We ran r2SCAN meta-GGA on GaCuMn2 (P4/mmm) (remark: doubtful) and found that its volume per atom is 14.0 Å3/atom.
When ZnAlMn2 (P4/mmm) is calculated with DFT (PBEsol) (remark: without LO-TO splitting), the highest Γ-point phonon frequency is 361 cm^-1.
We ran HSE06 hybrid DFT on Ba2KO6I (R-3) (-0.8% [11-20] uniaxial strain) (remark: doubtful: the cells may differ in a second way, such as a distortion that only some of them made, so their differences needn't come from the stated change) and found that its calculated energy band gap is 4.82 eV.
We ran HSE06 hybrid DFT on In2Rb2As2O (C2/m) and found that its formation energy per atom is -0.82 eV per atom.
We ran DFT (PBEsol) on SrHOCl (P63mc) (+2.25% (11-20) biaxial strain) and found that its strain energy per atom is 3.325 meV/atom and its mean biaxial stress (tension positive) is 1.421 GPa.
We ran r2SCAN meta-GGA on RbUO3Cl (P21/m) (+2% uniaxial strain along [100]) (remark: without LO-TO splitting) and found that its highest Γ-point phonon frequency is 836 cm^-1.
When CrZrGe (I4/mmm) is calculated with MACE-MPA-0 (machine-learned potential) (remark: not the ground state), the min. optical phonon freq. at Γ (imag. as negative) is -39.92 cm^-1.
When RuNi (Pm-3m) is calculated with WC, the density of states within about 0.2 eV of the Fermi energy is 1.159 states/eV per atom and the Fermi velocity averaged over the Fermi surface is 4.200 10⁵ m/s.
When W3VSe7Te (P3m1) is calculated with r2SCAN+D3(BJ), the formation energy per atom is -0.60 eV per atom.
When U2CoPtGa (Pmc21) is calculated with PET-OMat-S (machine-learned potential), the formation energy per atom is -0.41 eV per atom.
We ran DFT (PBEsol) on NiGe3S2Te2 (R-3m) and found that its calculated energy band gap is 0.00 eV.
When TaHf2Cu6As6 (P-31m) is calculated with SOGGA11, the calculated energy band gap is 0.00 eV.
When PbCoRhTi (F-43m) is calculated with DFT (PBEsol) (remark: not the ground state), the formation energy per atom is -0.18 eV per atom.
We ran TM on Ni9Pt2Co (P4/mmm) and found that its magnetic moment per atom is 0.70 μB per atom.
We ran DFT (PBEsol) on Cu5AgP (P4/mmm) (-1.2% (100) biaxial strain) and found that its volume per atom is 12.9 Å3/atom.
When SnCdSSe (P63mc) is calculated with rev-vdW-DF2, the calculated smallest valence-to-conduction band gap at the same k-point is 0.622 eV.
We ran HSE06 hybrid DFT on Cd5BeSSe5 (P3m1) and found that its calculated smallest valence-to-conduction band gap at the same k-point is 1.669 eV and its median energy of optical transitions is 6.183 eV.
We ran SevenNet-l3i5 (machine-learned potential) on ZrVS2 (Pmma) and found that its formation energy per atom is -1.12 eV per atom.
When ZnPbSSe (R3m) (at a pressure of 2 GPa) is calculated with rev-vdW-DF2 (remark: doubtful: the gap is so narrow that the bands may be inverted), the average electron effective mass is 0.54 m₀.
We ran HSE06 hybrid DFT on SnHf4S8Te2 (P3m1) and found that its calculated energy band gap is 0.00 eV.
We ran r2SCAN meta-GGA on Al4Cu3Ir (Cmmm) and found that its density of states within about 0.2 eV of the Fermi energy is 0.215 states/eV per atom.
When cubic GeTe is calculated with HSE06 hybrid DFT (remark: doubtful), the calculated energy band gap is 0.46 eV. Measurements on GeTe (distorted rock salt, R3m) find a band gap of 0.6 eV.
When PtMn2Cr (Fm-3m) is calculated with PET-OMat-S (machine-learned potential), the formation energy per atom is -0.14 eV per atom.
When BiHfCa2O6 (C2/m) is calculated with RPA@r2SCAN, the formation energy per atom is -2.70 eV per atom.